1. TaZrSi2 [R-3m], +2% biaxial strain in the (0001) plane, other dimensions held: PBEsol (remark: doubtful) average vF 5.194 10⁵ m/s
2. fluorite-type TbH2, -0.75% (111) biaxial strain: PBEsol (remark: not the ground state) average vF 0.626 10⁵ m/s, spin polarization P close to the Fermi level -91.33 %, maximum atom-resolved spin moment 5.777 μ_B, strain energy Es -9.081 meV per atom, mean in-plane normal stress in the tension-positive convention -1.324 GPa [observed: unstrained TbH2 (Fm-3m): ordered moment = 7.6 μB (for Tb, 4.6 K, neutron diffraction)]